Simulation summary

HSE06 hybrid DFT gives monoclinic NaInSTe [Cc] a D_calc of 3.847 g/cm³, an average nearest-neighbor distance of 2.627 Å, an a-axis lattice constant of 9.600 Å, a cell length b of 9.646 Å, a c of 7.104 Å and an angle between the a and c axes of the conventional cell of 128.7 deg. HSE06 hybrid DFT predicts that hexagonal Ni3InSn2 [P6/mmm] (-3% (0001) biaxial strain) (remark: without LO-TO splitting) has a maximum zone-center phonon frequency (no LO-TO splitting) of 288 cm-1. DFT-LDA gives Cd3HgS2Se2 [R3m] a V/N of 26.1 Å3/atom. MACE-MPA-0 (machine-learned potential) predicts that Ge5S2Se3 [I4/mmm] has a lowest zone-centre optic mode frequency (negative when imaginary) of -110.8 cm-1. TPSS predicts that In2Al2AsSb3 [P-4m2] (remark: doubtful: the gap is so narrow that the bands may be inverted) has a direction-averaged hole mass m_h (harmonic mean) of 0.059 m0. DFT (PBEsol) gives hexagonal YSH [P-6m2] (-1.6% (11-20) biaxial strain) a V/N of 14.2 Å3/atom. PBEsol+D3 gives rhombohedral Ba3La4O9 [R3] a ΔH_f of -3.32 eV atom⁻¹. r2SCAN meta-GGA gives cubic ordered InAs0.25P0.75 [Pm-3m] (+2% axial strain in the [110] direction) a lowest zone-centre optic mode frequency (negative when imaginary) of 43.55 cm-1. HSE06 hybrid DFT predicts that LaAlSi [I41md] (remark: doubtful: it includes the strain energy of another functional's geometry) has a ΔH_f of -0.79 eV atom⁻¹. r2SCAN meta-GGA gives CdSnS2 [P4/mmm] (remark: without LO-TO splitting) a maximum zone-center phonon frequency (no LO-TO splitting) of 189 cm-1. r2SCAN meta-GGA gives orthorhombic PdAu3 [Fmmm] an electronic density of states near the Fermi level (within about 0.4 eV) of 0.299 states/eV per atom. vdW-DF-C09 predicts that monoclinic Ir2SOCl2 [Pm] has a V/N of 16.8 Å3/atom. HISS predicts that monoclinic CsSnH2Br [Cm] has a bulk elastic modulus of 10 GPa. DFT (PBEsol) gives monoclinic Ag2PbBr4 [C2/m] (+1.5% (010) biaxial strain) (remark: without LO-TO splitting) a maximum zone-center phonon frequency (no LO-TO splitting) of 162 cm-1. DFT (PBEsol) gives tetragonal ordered Mg0.25Cd0.25Zn0.5 [I-4m2] an electrical resistivity at 300 K of 7.5 micro-ohm cm. HSE12 predicts that WPt2 [Immm] (+3% biaxial strain in the (001) plane) has a lowest zone-centre optic mode frequency (negative when imaginary) of 94.01 cm-1. DFT (PBEsol) gives monoclinic Si6C4SnGe [Cm] a ΔH_f of 0.47 eV atom⁻¹. DD-RSH-CAM predicts that cubic Fr2LuInI6 [Fm-3m] has a computed bandgap of 4.00 eV. WC gives rhombohedral ordered Cs0.5K0.5H [R3m] (in the RbKH2 lattice) a computed bandgap of 2.51 eV. r2SCAN meta-GGA predicts that Al8P5Sb3 [Pm] (+2.25% biaxial strain in the (010) plane, other dimensions held) has a strain energy of 12.86 meV/atom and a mean biaxial stress (tension positive) of 3.721 GPa. r2SCAN meta-GGA gives orthorhombic VFeRhPt [Pmmm] (+0.5% axial strain in the [001] direction) (remark: doubtful) a net magnetic moment μ of 0.42 μB per atom. HSEsol+SOC predicts that rhombohedral HfZrCO [R3m] has a V/N of 12.2 Å3/atom. r2SCAN meta-GGA gives tetragonal CrCu2Pd [P4/mmm] (in the CrPt2Pd lattice) an average nearest-neighbor distance of 2.751 Å and an average Cu-site bond length (12 nearest neighbors) of 2.752 Å. SOGGA gives hexagonal Ta4GaAlC2 [P-6m2] a ΔH_f of -0.59 eV atom⁻¹. rVV10 predicts that monoclinic Bi4S4I3Cl [Cm] (in the Bi4Se4I3Cl lattice) has a lowest zone-centre optic mode frequency (negative when imaginary) of 14.54 cm-1. HLE16 predicts that triclinic Al2AsPSe6Te2 [P1] has a computed minimum direct energy gap of 0.924 eV. DD-RSH-CAM gives monoclinic LaSe2 [C2/m] a computed bandgap of 2.04 eV. In the lab, LaSe2 (P21/c) shows a band gap of 1.06 eV (film, optical transmission). r2SCAN meta-GGA gives tetragonal Ta2Nb2GeSi [P4mm] a c-axis resistivity–mean free path product of 19.96 10⁻¹⁶ Ω m². PET-MAD-S 1.6 (machine-learned potential) predicts that trigonal Sn7Ge3PbSi [P3m1] has a bulk elastic modulus of 46 GPa. rSCAN predicts that SnGe13 [I-4m2] (remark: doubtful: it includes the strain energy of another functional's geometry) has a ΔH_f of 0.02 eV atom⁻¹. PET-OMat-S (machine-learned potential) predicts that tetragonal ZrTiGe [P4/nmm] (remark: without LO-TO splitting) has a maximum zone-center phonon frequency (no LO-TO splitting) of 300 cm-1. DFT (PBEsol) predicts that monoclinic Ba2MgCdAu4Zn4 [C2/m] (in the Ba2MgInAu4Zn4 lattice) (remark: without LO-TO splitting) has a maximum zone-center phonon frequency (no LO-TO splitting) of 222 cm-1.